First-principles data

formula, space group, system, method, volume [Å³ per atom], experimental value
cubic TiCo2Be, Fm-3m, -, GGA-PBEsol, 11, -
rhombohedral HgZnTe2, R3m, +1% biaxial strain parallel to (0001), PET-OMAD-S (machine-learned potential), 32, -
monoclinic YIn3N4, C2/m, -, GGA-PBE, 14, -
Cd6S3SeTe2, P3m1, -, Stillinger-Weber (force field), 28, -
hexagonal Zr2TiC, P63/mmc, -, SevenNet-0 (machine-learned potential), 17, -
orthorhombic CsTi3VO9, Pmn21, -, PBE+U, 13, -
KLaTi2O6, P4/mmm, started as Amm2, MACE-MPA-0 (machine-learned potential), 12, -
tetragonal TmNi2Si2, I4/mmm, -, MACE-MPA-0 (machine-learned potential), 15, -
B2 CoTi, Pm-3m, -, GGA-PBEsol, 13, -
hexagonal WN, P63mc, +2% biaxial strain parallel to (0001), MACE-MPA-0 (machine-learned potential), 12, unstrained WN (P-6m2): volume 10.23 Å³/atom (diffraction)
trigonal CaAl2Si2, P-3m1, -, GGA-PBEsol, 21, volume 21.11 Å³/atom (diffraction)
monoclinic HfNbIr2O8, C2/m, uniaxial strain ε = +2% along [001], GGA-PBEsol, 11, -